DFT results

AsGa$_{2}$In$_{3}$P$_{4}$ (space group Imm2, No. 44)
functional: SevenNet-0 (machine-learned potential)
Debye characteristic temperature from elastic data: 275.3 K

F$_{6}$Fr$_{2}$Hf (space group P$\bar{3}$m1, No. 164)
functional: PET-MAD-S 1.6 (machine-learned potential)
bulk elastic modulus: 19 GPa

H$_{6}$LuNaRu (space group F$\bar{4}$3m, No. 216)
functional: DFT (r2SCAN)
remark: doubtful
orientationally averaged effective hole mass (harmonic average): 9.233 m_0

SnTe (space group R3m, No. 160)
functional: hybrid DFT (HSE06)
V/N: 32.4 Å³ per atom
observed: SnTe (Fm-3m): volume = 31.45 Å³/atom (diffraction)

AgSn2Sb (space group R-3m)
functional: hybrid DFT (HSE06)
electronic density of states near the Fermi level (within about 0.2 eV): 0.396 states/eV per atom
Fermi-surface average of v$_{F}$: 10.23 10⁵ m/s

HgMg$_{2}$S$_{5}$Zn$_{2}$ (space group R3m, No. 160)
functional: PET-OMat-S (machine-learned potential)
minimum optical phonon frequency ω$_{min}$ at the Γ point (imaginary modes negative): 24.72 cm^-1
direction-averaged lattice contribution to the thermal conductivity at 300 K: 3.671 W/m-K
lattice contribution to the thermal conductivity normal to the c axis at 300 K: 5.030 W/m-K
phonon thermal conductivity along the c-axis at 300 K: 0.953 W/m-K
κ$_{l}$,avg (300 K, no isotope scattering): 3.789 W/m-K

Mn$_{2}$S$_{6}$Ta (space group C2/m, No. 12)
functional: r²SCAN+rVV10
V/N: 18.6 Å³ per atom

r-BN, at a pressure of 4.5 GPa
functional: r²SCAN+rVV10
remark: without LO-TO splitting
top zone-centre optical mode: 1384 cm^-1
observed: BN (rhombohedral, ABC stacking, R3m) at ambient pressure: highest zone-centre phonon = 1366 cm⁻¹ (powder, Raman spectroscopy)

WAlO4 (space group C2/m), -1% biaxial strain in the (010) plane
functional: DFT (PBEsol)
calculated energy gap: 1.10 eV

C$_{4}$NbV$_{4}$ (space group I4/m, No. 87)
functional: DFT (PBEsol)
V/N: 10.1 Å³ per atom

CdInAsS (space group R3m)
functional: DFT-LDA
remark: doubtful: it includes the strain energy of another functional's geometry
E$_{form}$: -0.42 eV/atom

Cd$_{2}$S$_{3}$Te$_{2}$Zn$_{3}$ (space group R3m, No. 160)
functional: Stillinger-Weber (force field)
G$_{VRH}$: 33.12 GPa
modulus of elasticity (Hill average): 87.37 GPa
elastic stiffness c11: 139.9 GPa
elastic stiffness c12: 65.93 GPa
elastic stiffness c13: 50.36 GPa
elastic stiffness c33: 117.0 GPa

Ba$_{2}$GeSnZn$_{2}$ (space group P$\bar{6}$m2, No. 187)
functional: DFT (PBEsol)
minimum optical phonon frequency ω$_{min}$ at the Γ point (imaginary modes negative): 58.28 cm^-1

Hf$_{3}$O$_{8}$Si (space group P$\bar{4}$3m, No. 215)
functional: hybrid DFT (HSE06)
calculated energy gap: 6.03 eV

Ba$_{2}$LaO$_{6}$Sb (space group C2/m, No. 12), with the lattice vectors of Ba$_{2}$LaBiO$_{6}$
functional: DD-RSH-CAM
calculated energy gap: 6.64 eV

Co$_{4}$Ge$_{3}$La$_{2}$Zn (space group P$\bar{4}$m2, No. 115)
functional: DFT (r2SCAN)
theoretical density: 7.939 g/cm³
mean NN distance: 2.551 Å
unit cell dimension a: 4.094 Å
cell length c: 9.945 Å
mean first-shell distance at the Co site: 2.411 Å

AuPd$_{2}$Sc (space group P4/mmm, No. 123)
functional: DFT (PBEsol)
minimum optical phonon frequency ω$_{min}$ at the Γ point (imaginary modes negative): 124.1 cm^-1
basal-plane ρ$_{e}$-ph at 300 K: 15.62 μΩ-cm
e-ph resistivity at 300 K (I ∥ c): 10.55 μΩ-cm
e-ph coupling constant: 0.113
electronic mean free path ℓ at 300 K: 51.95 nm

B$_{2}$Nb (space group Pmmn, No. 59)
functional: hybrid DFT (HSE06)
electronic density of states near the Fermi level (within about 0.2 eV): 0.411 states/eV per atom

AgLaScY (space group P4mm, No. 99)
functional: DFT (PBEsol)
remark: doubtful
Fermi-surface average of v$_{F}$: 2.546 10⁵ m/s

Al$_{3}$N$_{2}$P (space group Imm2, No. 44), +1.6% equibiaxial strain in (001)
functional: DFT (r2SCAN)
energy difference ΔE with respect to the unstrained lattice: 4.289 meV/atom
average in-plane stress (tensile positive): 3.262 GPa

LiCaZn4Ga2Al2 (space group C222)
functional: DFT (PBEsol)
bulk elastic modulus: 61 GPa

Ag2InAuSn2 (space group P-4m2)
functional: DFT (PBEsol)
remark: without LO-TO splitting
top zone-centre optical mode: 170 cm^-1

GaInNa$_{2}$S$_{4}$ (space group I$\bar{4}$2m, No. 121)
functional: DFT (r2SCAN)
calculated E$_{g}$ (direct): 2.151 eV

Pt$_{2}$Y$_{2}$Zn (space group Immm, No. 71)
functional: DFT (r2SCAN)
intrinsic resistivity at 300 K: 27.2 μΩ-cm

TaMo6 (space group R-3m), +2% biaxial strain in the (0001) plane
functional: hybrid DFT (HSE06)
electronic density of states near the Fermi level (within about 0.2 eV): 0.345 states/eV per atom
energy difference ΔE with respect to the unstrained lattice: 17.13 meV/atom
average in-plane stress (tensile positive): 8.712 GPa

MoS$_{5}$TeW$_{2}$ (space group Cm, No. 8)
functional: rVV10
remark: doubtful
electron effective mass: 0.71 m_0

Cu$_{5}$PdSn$_{2}$ (space group I4/mmm, No. 139)
functional: vdW-DF-cx
calculated energy gap: 0.00 eV

MgO$_{2}$Zn (space group R3m, No. 160), -2% equibiaxial strain in (0001)
functional: rigid-ion Morse (force field)
V/N: 11.6 Å³ per atom

Al$_{3}$SnTa$_{2}$ (space group Fmmm, No. 69)
functional: DFT (PBEsol)
remark: without LO-TO splitting
top zone-centre optical mode: 365 cm^-1

AgBaSe$_{3}$Y (space group Cmcm, No. 63)
functional: DFT (r2SCAN)
minimum optical phonon frequency ω$_{min}$ at the Γ point (imaginary modes negative): 46.42 cm^-1

LiSbS (space group P21/m)
functional: optB88-vdW
bulk elastic modulus: 28 GPa

Ag$_{2}$LaPb$_{2}$Sr (space group P$\bar{3}$m1, No. 164)
functional: DFT-LDA
electronic density of states near the Fermi level (within about 0.2 eV): 0.501 states/eV per atom